Simulation summary

compound, symmetry, case, method, V/N [Å3/atom], lab value
PbCaHf₂O₆, #123, at 1.5 GPa, GGA-PBE, 13.7, -
CdTeMoO₆, #113, -, PET-MAD-S 1.6+D3(BJ) (machine-learned potential), 13.8, "volume 14.07 Å³/atom (293 K, diffraction)"
SiGe, #8, -, GGA-PBE, 21.9, -
Al₂InGaSe₆, #187, -, GGA-PBEsol, 24.1, -
Ce₃HfO₈, #12, -, GGA-PBEsol, 12.5, -
NbRu, #166, -, GGA-PBEsol, 15.5, NbRu (P4/mmm): volume 15.88 Å³/atom (diffraction)
Sr₂HfTiO₆, #123, -, GGA-PBEsol, 12.8, -
PbHgS2, R3m, -, GGA-PBE, 31.2, -
RuCo₄Cu, #12, -1.2% uniaxial strain along [100], MACE-MPA-0 (machine-learned potential), 11.6, -
LiCuSn, #194, -, GGA-PBEsol, 16.4, -
V3PdCu3In, P4mm, -, GGA-PBEsol, 13.6, -
Zn₂Ge₂C₃, #160, -, GGA-PBE, 12.7, -
Os₂FeSn, #225, -, PET-OMat-S (machine-learned potential), 15.3, -
vanadium pentoxide, #2, -, GGA-PBEsol, 12.9, "V2O5 (Pmmn): volume 12.80 Å³/atom (292 K, diffraction)"
cubic gallium phosphide, -, -, GGA-PBE, 21.3, volume 20.24 Å³/atom (diffraction)
PtCu3, Pm-3m, at 7.5 GPa, revPBE, 12.7, -